DFT results

orthorhombic GeSiO4(010) (Cmmm) (thickness t = 12.3 Å) was studied in PBE+D3, where its electron affinity χ equals 5.4 eV.

The (110) surface of rock-salt ScS (Fm-3m) (10.9 Å film) was studied in DFT-PBE (remark: doubtful: it includes the strain energy of another functional's geometry), where its surface energy γ equals 0.9 J/m².

A sheet of Ge2SSe (Pmc21) (3 layers) was studied in rVV10, where its average nearest-neighbour interatomic distance equals 2.513 Å, its distance between the outermost atomic planes equals 13.64 Å and its average layer spacing d_avg equals 5.498 Å.

Within DFT (LDA), tetragonal bismuth oxyselenide(101) (I4/mmm) (thickness t = 7.3 Å) is found to have an average nearest-neighbour interatomic distance of 2.304 Å, a distance between the top and bottom atomic planes of the slab of 5.769 Å and a separation of the closest pair of atoms of 2.145 Å.

Within DFT-PBEsol, half-Heusler niobium iron antimonide(110) (thickness t = 8.3 Å) is found to have a surface energy γ of 2.2 J/m².

wurtzite gallium arsenide(10-10) (thickness t = 7.0 Å) was studied in HSE06@PBE, where its calculated smallest direct gap equals 1.685 eV. In experiments on bulk GaAs (cubic, F-43m), the band gap is 1.42 eV (direct).

Within PW91, a (110) slab of LaCu2In (ca. 7 Å thick, outermost indium exchanged for palladium) is found to have a density of states within about 0.2 eV of the Fermi energy of 0.464 states/eV per atom.

Within rSCAN, substitutional antimony on the tin site (Sb_{Sn}) in rhombohedral CaSnF6 (R-3) (substituted fraction x = 1/4) (remark: doubtful: it includes the strain energy of another functional's geometry) is found to have a substitution energy E_sub of 2.2 eV.

tetragonal Ba3SrCa2Mo2O12 (P-4m2) was studied in DFT-r2SCAN, where its formation enthalpy equals -3.0 eV atom⁻¹.

Within DFT (LDA), a 2D form of trigonal InGaSe2 (P3m1) (2 ML) is found to have a cleavage energy Ecl of 0.2 J/m².

monoclinic MgCdHgZnTe4 (C2) was studied in DFT-PBE, where its electron effective mass equals 0.07 m_0.

Within PW91, rutile tin dioxide(001) (P4_2/mnm) (thickness t = 8.0 Å) (remark: doubtful: it includes the strain energy of another functional's geometry) is found to have a surface energy γ of 1.9 J/m².

Within MS2, hexagonal tantalum disilicide(0001) (thickness t = 10.9 Å) (remark: doubtful: it includes the strain energy of another functional's geometry) is found to have a surface energy γ of 2.6 J/m².

Within MACE-MPA-0 (machine-learned potential), a neutral selenium vacancy defect (v_{Se}) in rock-salt lead selenide (Fm-3m) (in the lead-rich limit, using a cell of 32 atoms) is found to have a defect formation energy of 0.9 eV.

Li2Sn5 (P4/mbm) was studied in DFT-r2SCAN, where its lattice constant a equals 10.23 Å and its cell length c equals 3.130 Å. In experiments on it, a = 10.274, c = 3.125 Å (diffraction).

Within MACE-MPA-0 (machine-learned potential), tetragonal MnFeNi2 (I-4m2) (remark: not the ground state) is found to have a second-order elastic constant C44 of 115.5 GPa, an isotropic Poisson ratio (VRH) of 0.270, a polycrystalline longitudinal sound velocity of 5.807 km/s, a transverse wave speed cT in a polycrystalline solid of 3.260 km/s and an elastic-constant Debye temperature TD of 476.5 K.

Within DFT-PBE, wurtzite cadmium sulfide(10-10) (P6_3mc) (thickness t = 7.3 Å) is found to have a surface energy γ of 0.3 J/m².

A 2D form of monoclinic Sn5S7Se3 (Cm) (1 ML) was studied in PBE+D3(BJ), where its average nearest-neighbour interatomic distance equals 2.606 Å, its distance between the outermost atomic planes equals 3.354 Å, its lattice constant a equals 3.720 Å and its cell parameter along the b axis equals 32.08 Å.

Within DFT-PBEsol, cubic tellurium(111) (Pm-3m) (thickness t = 10.9 Å) (remark: doubtful) is found to have a density of states within about 0.2 eV of the Fermi energy of 0.161 states/eV per atom.

hexagonal AgIn(11-20) (P-6m2) (thickness t = 9.5 Å) was studied in vdW-DF-cx (remark: doubtful: it includes the strain energy of another functional's geometry), where its surface energy γ equals 0.7 J/m².

MnP-type rhodium germanide(001) (thickness t = 13.0 Å) was studied in DFT-PBE, where its average nearest-neighbour interatomic distance equals 2.472 Å, its distance between the top and bottom atomic planes of the slab equals 11.69 Å and its separation of the closest pair of atoms equals 2.450 Å.

HfZrTi2O8 (Imm2) was studied in DFT-HSE06, where its calculated max. energy gap near EF equals 3.898 eV and its calculated occupied-unoccupied gap equals 3.898 eV.

Within DFT-PBEsol, monoclinic CuZnS4 (P2_1/c) is found to have a V/N of 16 Å3/atom.

Within DFT-PBEsol, a neutral silicon-on-platinum antisite (Si_{Pt}) in orthorhombic platinum silicide (supercell of 32 atoms) is found to have an average outward movement of the atoms coordinating the defect site of 0.015 Å and a largest host-atom relaxation distance of 0.210 Å.

Substitutional zinc on the aluminum site (Zn_{Al}) (site 2 of 3) in tetragonal Hf8Al3Ge (P422) (substituted fraction x = 1/6) was studied in revPBE (remark: doubtful: it includes the strain energy of another functional's geometry), where its substitution energy E_sub equals 0.8 eV.

A 2D form of rhombohedral molybdenum disulfide (4 ML) was studied in DFT (LDA), where its electron effective mass equals 0.70 m_0.

Within DFT-r2SCAN, the (11-20) surface of RuRh (R-3m) (8.1 Å film) is found to have a vacuum work function of 4.3 eV.

Within DFT-PBEsol, trigonal InAlAsSb(11-20) (P3m1) (thickness t = 10.8 Å) is found to have an electron affinity χ of 4.1 eV.

Within DFT (LDA), the (100) surface of ThSiO4 (I41/amd) (10.7 Å film) (remark: doubtful: it includes the strain energy of another functional's geometry) is found to have a surface energy γ of 1.0 J/m².

A neutral carbon vacancy defect (v_{C}) (site 2 of 4) in trigonal NbSi3C4 (P3m1) (supercell of 32 atoms) was studied in GFN1-xTB (tight binding), where its density of states within about 0.4 eV of the Fermi energy equals 0.543 states/eV per atom.

trigonal SnGe2SeTe2(11-20) (P3m1) (thickness t = 8.4 Å) was studied in HSE06@PBE, where its calculated Eg equals 1.1 eV.

Within PET-OMat-S (machine-learned potential), orthorhombic Fe5Co (Cmmm) is found to have a V/N of 12 Å3/atom.